When cubic AlN [Fm-3m, #225] (under biaxial strain of -1.2% in the (001) plane) is calculated with PBEsol (remark: without LO-TO splitting), the highest Γ-point phonon frequency is 515 cm^-1. Experiment gives AlN (F-43m) a highest zone-centre phonon of 646 cm⁻¹ (film, infrared spectroscopic ellipsometry).
We ran AM05 on monoclinic LaWN3 [Pm, #6] and found that its N(E) within ~0.2 eV of EF is 0.038 states/eV per atom.